Computed values

Sc2GaAlSe6 in Cm by GGA-PBEsol => V/N 22.7 A^3/atom
ZnHF in No. 216 by r2SCAN meta-GGA => V/N 9.6 A^3/atom
alpha-tin by DFT-LDA => V/N 33.0 A^3/atom [experimental value: volume = 34.19 Å³/atom (diffraction)]
Ti2PbSiO8 in No. 156 by GGA-PBEsol => V/N 24.2 A^3/atom
TiWCo4 in F-43m, -2% uniaxial strain along [110] by MACE-MPA-0 (machine-learned potential) => V/N 12.1 A^3/atom
GaV2Sm6 in No. 71 by GGA-PBE => V/N 27.4 A^3/atom
PtHfS4 in No. 10, ε_[100] = -2%, uniaxial by PBE+D3(BJ) => V/N 19.4 A^3/atom
MoLaSrRbO6 in No. 216 by MACE-MPA-0 (machine-learned potential) => V/N 16.0 A^3/atom